Calculated properties

[DFT-HSE06] SrMoWS6 in C2/c: calculated band gap = 1.19 eV
[DFT-r2SCAN] MnCdTe2 in Cm: calculated band gap = 1.70 eV [observed: MnCdTe2 (alloy, F-43m): band gap 2.1 eV (293 K, optical absorption edge)]
[DFT-HSE06] SnNiNa2O4 in P2/m, parallel (FM) spin order: calculated band gap = 3.14 eV
[PBE0-1/3] tetragonal InAgS2: calculated band gap = 2.79 eV [observed: band gap 1.91 eV (chalcopyrite, 300 K, direct, unpolarised light, photoconductivity)]
[r²SCAN0] C2I4O2Pt2 in C2/c, at 6 GPa: calculated band gap = 3.01 eV
[evGW@r²SCAN] In2Ba3As2P2 in Cm, biaxially strained by -0.75% in the (001) plane: calculated band gap = 0.75 eV
[DFT-HSE06] PbZn3SSe3 in Pmm2: calculated band gap = 1.38 eV
[DFT-HSE06] Ti2IrPtNi2Tl2 in P-4m2: calculated band gap = 0.00 eV
[revTPSS] NbAlCa2O6 in Fm-3m, in the Sr2AlNbO6 lattice: calculated band gap = 2.81 eV
[DD-RSH-CAM] Hg4PbCdSe2Te4 in C2: calculated band gap = 1.79 eV
[DFT-PBEsol] ZnCdBeSe3 in Imm2, -3.6% axial strain along [010] at fixed cross-section: calculated band gap = 1.32 eV
[DFT-HSE06] KCN in Cc, at 0.5 GPa: calculated band gap = 6.97 eV
[DFT-HSE06] Sc5SiSeS3 in Cm, biaxially strained by -3.6% in the (010) plane: calculated band gap = 0.00 eV
[r²SCANh] AgAuGa2Se4 in I-4, +1.5% uniaxial strain along [100]: calculated band gap = 0.76 eV
[DFT (LDA)] Au3SbO4 in P-43n: calculated band gap = 0.00 eV
[DFT-HSE06] WMoTl2BaO8 in R3m: calculated band gap = 5.10 eV
[TASK] Sb4MnSe8 in R-3m, in the Ti4MnSe8 lattice: calculated band gap = 0.00 eV
[AM05] MnZrGe in P-62m, parallel (FM) spin order: calculated band gap = 0.00 eV
[DFT-HSE06] ZnHgSe2 in R3m: calculated band gap = 0.76 eV
[AM05] AuAg12Sb3 in Fmm2: calculated band gap = 0.00 eV
[DFT-HSE06] Sr2SH2 in I4/mmm: calculated band gap = 3.59 eV
[rMS-RPBEl] Al4CoFe3 in P4/mmm, at 2 GPa: calculated band gap = 0.00 eV
[DFT-HSE06] CdHg3S4 in Amm2: calculated band gap = 0.81 eV
[optB88-vdW] C20H17ClN2O4 in P1, at 4 GPa: calculated band gap = 3.07 eV